First-principles data

Mg4STe3 (Cm) was studied in PET-OMAD-S (machine-learned potential), where its K0 equals 38 GPa.
CoPt3Ni4 (P4/mmm) was studied in GGA-PBEsol, where its K0 equals 247 GPa.
Br2Cl2FrK2Rb (P2/m) was studied in r²SCAN, where its K0 equals 15 GPa.
Within MEAM (force field), Cu4Pt3 (I4/mmm) is found to have a K0 of 178 GPa.
Within GGA-PBEsol, Au4NiSn10 (R-3m) is found to have a K0 of 79 GPa.
Sc3Ti5N8 (R-3m) was studied in HSE, where its K0 equals 274 GPa.
Sn3Se4 (R-3m) was studied in rVV10, where its K0 equals 39 GPa.
Within GGA-PBEsol, CoLaP2Pd (P4/nmm) is found to have a K0 of 157 GPa.
Hf2SZr (Cmcm) was studied in GGA-PBEsol, where its K0 equals 137 GPa.
Co7CrRh (Imm2) was studied in MACE-MPA-0 (machine-learned potential), where its K0 equals 201 GPa.
ZnSiO3 (zinc metasilicate) (Pnma) was studied in GGA-PBEsol, where its K0 equals 262 GPa. In experiments on ZnSiO3 (clinopyroxene P21/c), the bulk modulus is 68 GPa (high-pressure phase).
Ca2RuH6 (Fm-3m) was studied in r²SCAN, where its K0 equals 62 GPa.
Zr10Ga3Bi3 (P-62m) was studied in HSE, where its K0 equals 114 GPa.
Within GGA-PBEsol, AgBaMg2Si (I4mm) is found to have a K0 of 48 GPa.
Within rev-vdW-DF2, AuN2Te (P-1) is found to have a K0 of 9 GPa.
CaCu4Ni (P-6m2) was studied in PET-OMat-S (machine-learned potential), where its K0 equals 101 GPa.
Within PET-OMat-S (machine-learned potential), BSb2Zr6 (P-62m) is found to have a K0 of 115 GPa.
Within PET-MAD-S 1.6+D3(BJ) (machine-learned potential), Cs4Pb3GeSb4 (Cm) is found to have a K0 of 21 GPa.
Within GGA-PBEsol, BIn3N4 (P63mc) is found to have a K0 of 170 GPa.
Within SevenNet-l3i5 (machine-learned potential), TaIrCu2Ni2 (Imm2) is found to have a K0 of 187 GPa.
AsFe2LaN (Cmcm) was studied in MACE-MPA-0 (machine-learned potential), where its K0 equals 82 GPa.
Ga2Te2Se (Cc) was studied in PET-OMat-S+D3(BJ) (machine-learned potential), where its K0 equals 29 GPa. In experiments on Ga2Te2Se (defect zincblende, semi-periodic 2D vacancy structures, F-43m), the bulk modulus is 40.5 GPa (powder, 300 K, high-pressure X-ray diffraction in diamond anvil cell).
Within SevenNet-0 (machine-learned potential), Cu3Ni2Pt (P-6m2) is found to have a K0 of 173 GPa.
InGa2AsSb2 (Imm2) was studied in PET-OMat-S (machine-learned potential), where its K0 equals 45 GPa.
Within PET-OMAD-S (machine-learned potential), Ca2NH (dicalcium nitride hydride) (Fd-3m) is found to have a K0 of 57 GPa.
Nb2VC2 (P4/mbm) was studied in r²SCAN, where its K0 equals 282 GPa.
AgCu3O4 (Fmmm) was studied in GGA-PBEsol, where its K0 equals 151 GPa.
CaIn2Pd4 (P42/mnm) was studied in PET-OMAD-S (machine-learned potential), where its K0 equals 109 GPa.
Cl2F2Fr2Hg (I4/mmm) was studied in PET-MAD-S 1.6 (machine-learned potential), where its K0 equals 30 GPa.
Within HSE, NPtRhSr2 (P4/mmm) is found to have a K0 of 79 GPa.
Hg2SeS (Cm) was studied in SOGGA, where its K0 equals 56 GPa.
Au2Ba5Sr2 (P-3m1) was studied in GGA-PBEsol, where its K0 equals 12 GPa.